Calculated properties

Sc2Al3BN6 [R3, no. 146], (0001) plane strained biaxially by +3% / MACE-MPA-0 (machine-learned potential) / atomic volume 11.0 Å³ per atom
KRhF6 [R-3, no. 148] / r2SCAN (remark: doubtful) / atomic volume 14.1 Å³ per atom
Ga4Al3As7 [P1, no. 1] / GFN1-xTB (tight binding) / atomic volume 23.0 Å³ per atom
Sb2Te3 [I4_1md, no. 109] / r2SCAN (remark: doubtful: it relaxed to a cell whose proportions differ from the given one's by over 8%) / atomic volume 40.7 Å³ per atom [measured: Sb2Te3 (R-3m): volume = 31.24 Å³/atom (diffraction)]
MnSn6 [Cmcm, no. 63], external pressure of 1 GPa / PBEsol / atomic volume 23.7 Å³ per atom
fergusonite LuNbO4 [C2/c, no. 15], uniaxial [010] strain of +1% / MACE-MPA-0+D3(BJ) (machine-learned potential) / atomic volume 12.0 Å³ per atom
ZnSnBi2 [Pmmn, no. 59], uniaxial [001] strain of +2% / PBEsol / atomic volume 26.6 Å³ per atom
HfPdCdAl [F-43m, no. 216] / PBEsol / atomic volume 17.3 Å³ per atom
Sc5BiSe4 [Immm], -1% biaxial strain in the (001) plane / SevenNet-0 (machine-learned potential) / atomic volume 21.9 Å³ per atom
Cs2KSbF6 [Fm-3m, no. 225] / r2SCAN / atomic volume 21.2 Å³ per atom
Y4IrS3 [Cmmm, no. 65] / r2SCAN / atomic volume 22.3 Å³ per atom
Zr4NiGaN2 [P-6m2, no. 187] / BEEF-vdW / atomic volume 15.7 Å³ per atom
CI3F3Si [C2/m, no. 12] / rVV10 / atomic volume 27.8 Å³ per atom
CuPt-ordered In2AsSb / PET-OMat-S (machine-learned potential) / atomic volume 33.1 Å³ per atom
Lu3CuGeS7 [P6_3, no. 173], external pressure of 2.5 GPa / MACE-MPA-0+D3(BJ) (machine-learned potential) / atomic volume 18.4 Å³ per atom
Pt2Cu3Al5 [P4/mmm, no. 123] / EAM (force field) (remark: doubtful: it relaxed to a cell whose proportions differ from the given one's by over 8%) / atomic volume 14.7 Å³ per atom